1. WRu3IrSi5 in P4mm: HSE calculated band-gap energy 0.00 eV
2. ordered Hf₀.₅Zr₀.₅O₂ in P4̄m2, no. 115, (001)-plane biaxial strain: +2.4%, cell clamped out of plane: AM05 (remark: doubtful) hole effective mass mh* harmonically averaged over directions 1.391 mₑ
3. hexagonal dilithium peroxide, +0.75% strain applied along the [11̄00] axis: MACE-MPA-0 (machine-learned potential) E_strained − E_unstrained 0.207 meV/atom, axial stress under uniaxial loading (tensile positive) 1.015 GPa
4. AsBa₄S₃ in Pm3̄m, no. 221, (111)-plane biaxial strain: +3.6%, cell clamped out of plane: TASK DOS near EF (about ±0.2 eV) 0.611 states/eV per atom
5. AgAu₂Sn in R3m, no. 160: GGA-PBEsol average volume per atom 20.6 Å³/atom
6. CdI₃Na in R3̄, no. 148, ε_biax = +2% in the (0001) plane: vdW-DF2 hole effective mass mh* harmonically averaged over directions 0.728 mₑ, E_strained − E_unstrained 2.357 meV/atom, avg. in-plane stress (+ = tension) 0.531 GPa
7. hexagonal Gd2O2S in P-3m1, +2.25% biaxial strain in the (11-20) plane: GGA-PBEsol maximum local spin moment 6.779 μ_B, E_strained − E_unstrained 10.17 meV/atom, avg. in-plane stress (+ = tension) 4.440 GPa; vs observed: unstrained Gd2O2S (P-3m1): ordered moment 6.78 μB (powder, for Gd, 1.8 K, magnetisation plateau above 12 T)
8. S₇SeSn₃Ti in R3m, no. 160, +2% strain along the [0001] axis, no transverse cell relaxation: r²SCAN E_strained − E_unstrained 2.541 meV/atom, axial stress under uniaxial loading (tensile positive) 1.857 GPa
9. AlNO₂Zn₂ in Cmc2₁, no. 36: HSE calculated smallest valence-to-conduction band gap at the same k-point 3.273 eV, hole effective mass mh* harmonically averaged over directions 1.012 mₑ
10. Fe3CoPt4 in C2/m: GGA-PBEsol DOS near EF (about ±0.2 eV) 0.716 states/eV per atom, near-EF spin polarization -42.24 %, maximum local spin moment 2.906 μ_B
11. Mg₂O₆SiZr in R3, no. 146: MACE-MPA-0 (machine-learned potential) elastic stiffness c44 99.08 GPa, Poisson's ratio (Voigt–Reuss–Hill average) 0.270, longitudinal wave velocity of the polycrystalline aggregate 8.580 km/s, polycrystalline transverse sound velocity 4.813 km/s, θD from the mean sound velocity 731.6 K
12. LiO₆Pb₂V in R3, no. 146: r²SCAN heat of formation -1.80 eV per atom